Simulation summary

La2PtSnO6 (R-3); PBEsol; density 8.401 g/cm³; mean distance to the nearest neighbour 2.151 Å; lattice constant a 5.941 Å; lattice constant c 13.34 Å; mean distance from the Sn site to its 6 nearest neighbours 2.086 Å
CuTlAl (Fmmm); PBEsol; density 8.565 g/cm³; mean distance to the nearest neighbour 2.671 Å; lattice constant a 5.286 Å; lattice constant b 8.530 Å; mean distance from the Tl site to its 15 nearest neighbours 3.268 Å
Mg2SnSiO6 (Cm); PBE; density 4.339 g/cm³; mean distance to the nearest neighbour 1.884 Å; lattice constant a 12.12 Å; lattice constant b 3.057 Å; lattice constant c 6.283 Å; β of the conventional cell 106.6 °
Li7TaSe6 (R3); LDA; density 4.460 g/cm³; mean distance to the nearest neighbour 2.474 Å; lattice constant a 7.054 Å; lattice constant c 18.23 Å; mean distance from the Se site to its first shell of neighbours 2.523 Å
TlAsSn2N4 (I-4), external pressure of 4 GPa; PBEsol; density 7.820 g/cm³; mean distance to the nearest neighbour 2.064 Å; mean distance from the Sn site to its 4 nearest neighbours 2.434 Å
Sr2ZnMoO6 (Fm-3m), uniaxially strained by -2% along [001]; LDA; density 6.100 g/cm³; mean distance to the nearest neighbour 2.059 Å; shortest distance from O to its first shell of neighbours 1.866 Å; longest distance from O to its first shell of neighbours 2.036 Å; mean transverse strain 0.687 %
PdAgCoIn (P3m1); PBE; density 9.687 g/cm³; lattice constant a 2.976 Å; mean distance from the Co site to its 12 nearest neighbours 2.841 Å
ZrSiO4 (P21/m); PBEsol; density 4.722 g/cm³; mean distance to the nearest neighbour 1.740 Å; lattice constant a 5.359 Å; lattice constant b 3.584 Å; lattice constant c 6.853 Å; β of the conventional cell 101.6 °; vs lab value: ZrSiO4 (α, I41/amd): density 4.7 g/cm³
CsCu2Cl3 (Cmcm); PBEsol; density 3.979 g/cm³; mean distance to the nearest neighbour 2.484 Å; lattice constant a 9.701 Å; lattice constant b 12.24 Å; lattice constant c 5.151 Å; mean distance from the Cl site to its first shell of neighbours 2.347 Å; vs lab value: a = 9.49, b = 11.88, c = 5.61 Å (diffraction, on the paper's own axes)
ordered ZnS0.5Se0.5 (P63mc); PBE; density 4.590 g/cm³; mean distance to the nearest neighbour 2.392 Å; lattice constant a 3.951 Å; lattice constant c 12.94 Å; mean distance from the Zn site to its 4 nearest neighbours 2.423 Å
Ge8SSe3Te4 (C2/m); PBEsol; density 6.080 g/cm³; mean distance to the nearest neighbour 2.801 Å; lattice constant a 13.94 Å; lattice constant b 8.083 Å; lattice constant c 6.999 Å; β of the conventional cell 109.5 °
HfSi3N4 (P4/mmm); PBEsol; density 5.528 g/cm³; mean distance to the nearest neighbour 1.966 Å; lattice constant a 2.911 Å; lattice constant c 11.30 Å; mean distance from the Si site to its 6 nearest neighbours 2.165 Å
Hg2Bi (Fd-3m); PBE; density 12.36 g/cm³; mean distance to the nearest neighbour 3.248 Å; lattice constant a 8.688 Å; mean distance from the Hg site to its 6 nearest neighbours 3.071 Å
CaIrO3 (I4/mcm); PBE; density 7.730 g/cm³; mean distance to the nearest neighbour 2.076 Å; lattice constant a 5.564 Å; lattice constant c 7.779 Å; mean distance from the Ir site to its 6 nearest neighbours 2.020 Å
Lu3ZrS4 (Pm-3m); PBE; density 8.084 g/cm³; mean distance to the nearest neighbour 2.674 Å; lattice constant a 5.347 Å; mean distance from the Zr site to its 6 nearest neighbours 2.674 Å
Sr2HfSnS6 (P-3m1); PBEsol; density 4.658 g/cm³; mean distance to the nearest neighbour 2.650 Å; lattice constant a 6.725 Å; lattice constant c 6.051 Å; mean distance from the Hf site to its 6 nearest neighbours 2.537 Å
Cs2PdF6 (Fm-3m); PBEsol; density 4.519 g/cm³; mean distance to the nearest neighbour 2.200 Å; lattice constant a 8.940 Å; mean distance from the F site to its first shell of neighbours 1.921 Å; vs lab value: a = 9 Å (cubic, X-ray powder diffraction)
NbVO4 (Cmmm); PBE; density 5.158 g/cm³; mean distance to the nearest neighbour 2.000 Å; lattice constant a 6.624 Å; lattice constant b 6.730 Å; lattice constant c 3.002 Å; mean distance from the Nb site to its 6 nearest neighbours 2.011 Å
Ca2ScTaO6 (Amm2); PBE; density 4.960 g/cm³; mean distance to the nearest neighbour 2.037 Å; lattice constant a 8.091 Å; lattice constant b 5.691 Å; lattice constant c 5.847 Å; mean distance from the Ca site to its 12 nearest neighbours 2.878 Å
CsBr (F-43m); PBEsol; density 2.735 g/cm³; mean distance to the nearest neighbour 3.475 Å; lattice constant a 8.025 Å; shortest distance from Cs to another atom 3.475 Å; vs lab value: CsBr (Pm-3m): density 4.456 g/cm³ (single crystal, 298 K)
ordered Cd0.5Zn0.5S (P3m1); PBEsol; density 4.580 g/cm³; mean distance to the nearest neighbour 2.373 Å; lattice constant a 3.937 Å; lattice constant c 6.533 Å; shortest distance from Cd to another atom 2.485 Å
TaZrC (P3m1); PBE; density 10.21 g/cm³; mean distance to the nearest neighbour 2.242 Å; lattice constant a 3.207 Å; lattice constant c 25.94 Å; mean distance from the Zr site to its 3 nearest neighbours 2.297 Å
CdVO3 (P4mm); PBEsol; density 5.877 g/cm³; mean distance to the nearest neighbour 1.900 Å; lattice constant a 3.631 Å; lattice constant c 4.530 Å; mean distance from the Cd site to its 4 nearest neighbours 2.363 Å
B2 RuSi, under biaxial strain of -1% in the (001) plane; PBEsol; density 8.782 g/cm³; mean distance to the nearest neighbour 2.513 Å; shortest distance from Si to its first shell of neighbours 2.513 Å; longest distance from Si to its first shell of neighbours 2.513 Å; strain normal to the (001) plane 0.618 %; vs lab value: unstrained RuSi (β, B2, Pm-3m): density 8.5 g/cm³
Ag2Bi3 (P-3m1); PBE; density 9.959 g/cm³; mean distance to the nearest neighbour 3.043 Å; lattice constant a 4.990 Å; lattice constant c 6.516 Å; mean distance from the Bi site to its first shell of neighbours 3.334 Å
anti-NiAs-type NbN; PBE; density 8.272 g/cm³; mean distance to the nearest neighbour 2.215 Å; lattice constant a 2.983 Å; lattice constant c 5.569 Å; mean distance from the Nb site to its 6 nearest neighbours 2.215 Å; vs lab value: a = 2.97, c = 5.55 Å (δ'); NbN (phase not stated): density 8.4 g/cm³ (298 K)
Ti4S5Se3 (P3m1), P3m1 order with 30% unlike pairs; PBE+D3(BJ); density 4.203 g/cm³; mean distance to the nearest neighbour 2.456 Å; lattice constant a 3.363 Å; lattice constant c 23.75 Å
GeSe (P63mc); PBEsol; density 4.635 g/cm³; mean distance to the nearest neighbour 2.620 Å; lattice constant a 4.699 Å; lattice constant c 5.681 Å; shortest distance from Ge to another atom 2.620 Å; vs lab value: GeSe (Pnma): density 5.6 g/cm³
LiMnO2 (P-1); PBEsol; density 4.325 g/cm³; mean distance to the nearest neighbour 1.941 Å; lattice constant a 2.774 Å; lattice constant b 3.032 Å; lattice constant c 5.006 Å; mean distance from the Li site to its 6 nearest neighbours 2.131 Å; vs lab value: LiMnO2 (orthorhombic, Pmmn): density 4.2 g/cm³
BiAsSe2Te (R3m); PBE+D3(BJ); density 7.091 g/cm³; mean distance to the nearest neighbour 2.849 Å; lattice constant a 4.051 Å; lattice constant c 28.14 Å; mean distance from the As site to its 6 nearest neighbours 2.847 Å
Li3Zn (Fm-3m); PBEsol; density 2.222 g/cm³; mean distance to the nearest neighbour 2.755 Å; lattice constant a 6.363 Å; mean distance from the Zn site to its 8 nearest neighbours 2.755 Å
TiTaRuPt (Pmmm); PBEsol; density 14.31 g/cm³; mean distance to the nearest neighbour 2.718 Å; lattice constant a 3.681 Å; lattice constant b 4.000 Å; lattice constant c 4.136 Å; mean distance from the Pt site to its 14 nearest neighbours 2.915 Å